First-principles data

[r2SCAN+rVV10] rhombohedral HgZnS₂ (#160): calculated minimum direct band gap = 0.77 eV
[HSE06] monoclinic Cu₂ZnGeTe₂S₂ (#5): calculated minimum direct band gap = 1.10 eV, calculated SOC-corrected band gap = 1.00 eV, mass density = 5.31 g/cm3, ΔE vs. competing phases = 46 meV/atom
[HSE06] LaSc3Se6 (P21/m): calculated minimum direct band gap = 1.05 eV
[HSE06] rhombohedral Ca₂AsI (#166): calculated minimum direct band gap = 2.57 eV, calculated SOC-corrected band gap = 2.09 eV
[HSE06] hexagonal SrCaSi (#189): calculated minimum direct band gap = 0.24 eV
[HSE06] tetragonal MgGa₂SnN₄ (#121): calculated minimum direct band gap = 2.44 eV
[r2SCAN] rhombohedral MgSnO₃ (#161): calculated minimum direct band gap = 3.31 eV
[r2SCAN] MoOF3 (P21/c): calculated minimum direct band gap = 1.92 eV
[HSE06] YSc3O6 (P21/m): calculated minimum direct band gap = 4.27 eV, calculated SOC-corrected band gap = 4.27 eV
[HSE06] orthorhombic Mg₂SiO₄ (#36): calculated minimum direct band gap = 6.75 eV [measured: Mg2SiO4 (forsterite, Pnma): band gap = 8.8 eV]
[HSE06] orthorhombic Hg₃CdSe₄ (#31): calculated minimum direct band gap = 0.29 eV
[HSE06] Mg2CdZn2Te5 (I-4m2): calculated minimum direct band gap = 2.26 eV, calculated SOC-corrected band gap = 1.97 eV
[HSE06] triclinic Sn(SCN)₂ (#2): calculated minimum direct band gap = 3.24 eV, calculated SOC-corrected band gap = 3.14 eV [measured: optical gap = 3.37 eV (powder, diffuse reflectance)]
[HSE06] Tl4As2S5 (Cm): calculated minimum direct band gap = 1.91 eV
[r2SCANh] triclinic LiNb₂O₅ (#1): calculated minimum direct band gap = 1.33 eV, calculated SOC-corrected band gap = 1.14 eV, mass density = 5.02 g/cm3, ΔE vs. competing phases = 48 meV/atom
[HSE06] trigonal Mg₄CdTe₅ (#156): calculated minimum direct band gap = 2.44 eV, mass density = 4.13 g/cm3, ΔE vs. competing phases = 2 meV/atom